Simulation summary

Be₂SnSiAs₄ (I4̄), (114) facet by DFT-r2SCAN (remark: may be polar) => E_surf 1.0 J m-2
ZnHfO₃ (R3̄c) by DFT-HSE06 => calculated band gap Eg 5.2 eV
AgCN (R3m) by HSE06+D3 => HSE06 maximum zone-center phonon frequency without the non-analytical term correction 2278 1/cm, HSE06-calculated scattering efficiency S of the strongest Raman band above 50 cm⁻¹ 466.1 10⁻⁹ per cm and steradian, integrated intensity of the strongest Raman mode normalized to the total spectral area, calculated with HSE06 76 %, HSE06 Raman efficiency summed over all non-longitudinal modes above 50 cm⁻¹ 610.8 10⁻⁹ per cm and steradian, frequency of the highest-intensity Raman-active mode at the HSE06 level 2278 1/cm [experimental value: highest zone-centre phonon 2164 cm⁻¹ (powder, infrared spectroscopy)]
Sn(SeO₄)₂ (C2/c) by r2SCAN+rVV10 => interchain binding energy 158 meV/Å
KCaSiO₃(OH) (P2₁) by r2SCANh, of the electrons alone, at long wavelengths => Δn 0.013, refraction index 1.614
LiBiSnTe₃ (Imm2) by r2SCAN+rVV10 => total magnetic moment per atom 0.0 Bohr magnetons per atom
BaCaTe₄ (P4/nbm) by DFT-r2SCAN => ΔEf -1.3 eV per atom
Pd3Ge2 (Cmcm) by r2SCAN+rVV10, for the best-conducting or the mean polarisation (remark: above a zero of ε1 at 4.60 eV that is too damped to count) => lowest plasmon energy for the most conductive or the average polarisation 17.44 eV
In4Te3S (P63mc) by MPB, on r2SCAN+rVV10 with the gap of HSE06 => minimum pitch between two waveguides at 1550 nm 1080 nm
chalcopyrite MgGeP₂, carriers: holes by PBEsol, with HSE06's band energies => relative contribution of acoustic modes to the resistivity of holes, to the nearest 5% 10 %, hole DOS effective mass from the HSE06 band structure 0.44 m₀
AgMg₂GaS₄ (I4̄2m), (112) facet by DFT-r2SCAN => E_surf 0.8 J m-2
Y₄MnTe₇ (Cm) by DFT-r2SCAN => absorption length at 30.4 nm (TDDFT) 29.2 nm, absorption length at 58.4 nm (TDDFT) 57.4 nm, reflectance at a wavelength of 30.4 nm from time-dependent density functional theory 0.37 %, reflectance at a wavelength of 58.4 nm from time-dependent density functional theory 1.7 %
Ca₄Ru₆O₁₉ (I23) by DFT-r2SCAN => mass per unit volume 4.76 g cm⁻³, ΔE vs. competing phases 60 meV per atom, cohesive energy (E_coh) 5.17 eV per atom
YZr2N3 (P-3m1) by phonons alone in PBEsol, at 300 K => 300 K mean free path of conduction electrons 7.5 nm
HoRu₂Si₂ (I4/mmm) by DFT-r2SCAN => mass per unit volume 8.58 g cm⁻³, ΔE vs. competing phases -168 meV per atom, D(EF) 0.42 per eV per atom
NaSn4Te5 (Immm), (011) surface by r2SCAN+rVV10 => E_surf 0.4 J m-2
Y₃S₄ (Cmmm) by DFT-r2SCAN => average volume per atom 24 Å3/atom
HoAl₃ (Pm3̄m) by DFT-r2SCAN (remark: 4f moments left out) => total magnetic moment per atom 0.0 Bohr magnetons per atom
La3B2N4 (Immm) by DFT-r2SCAN => ΔEf -1.5 eV per atom
K₂V₃O₈ fresnoite by r2SCAN+U with the gap of HSE06, with independent particles => 248 nm k value of the film 0.13, 248 nm refractive index (RI) of the film 2.36
LiMgInO₃ (Imm2) by DFT-r2SCAN => average volume per atom 10 Å3/atom
LuAlSi (Cmcm) by Ziman's formula (on r2SCAN's electron-phonon coupling, with PBEsol's spin-orbit correction) => phonon-limited TCR at room temperature (r2SCAN, including any SOC correction) 0.387 % per K
TmGaO3 (Pnma) by DFT-r2SCAN => G 98 GPa, elastic modulus (E) 254 GPa
Ag₂InGaTe₄ (I4̄) by strained cells' levels (r2SCAN, without spin-orbit coupling) => hole deformation potential 2.7 eV